First-principles data

| Formula | Space group | Method | ΔE<sub>f</sub> [eV per atom] | observed |
|---|---|---|---|---|
| Au1 Ce1 Cs1 Se3 | No. 63 | r2SCAN+rVV10 | -1.42 | - |
| Li7 Sn2 | No. 65 | r²SCAN | -0.41 | formation enthalpy -0.4218 eV/atom (powder, 298 K) |
| Au1 Cs2 F6 | No. 12 | r²SCAN | -2.08 | - |
| C8H12Br4 | P21/c | r2SCAN+rVV10 | -0.10 | - |
| Fe2SbAs3 | Pm | r²SCAN | -0.04 | - |
| Ag1 Ba2 Ga3 Pt4 | No. 115 | r²SCAN | -0.76 | - |
| Mn1 O6 Sc1 Tl2 | No. 1 | r²SCAN | -1.82 | - |
| Hg1 I2 Y2 | No. 166 | r2SCAN+rVV10 | -1.14 | - |
| Ag6 S1 Se2 | No. 15 | r²SCAN | -0.08 | - |
| CsYCdS3 | Cmcm | r2SCAN+rVV10 | -1.70 | - |
| Ba2UO5 | C2/c | r²SCAN | -3.37 | - |
| Mg2 N4 Nb1 Ti1 | No. 10 | r²SCAN | -1.40 | - |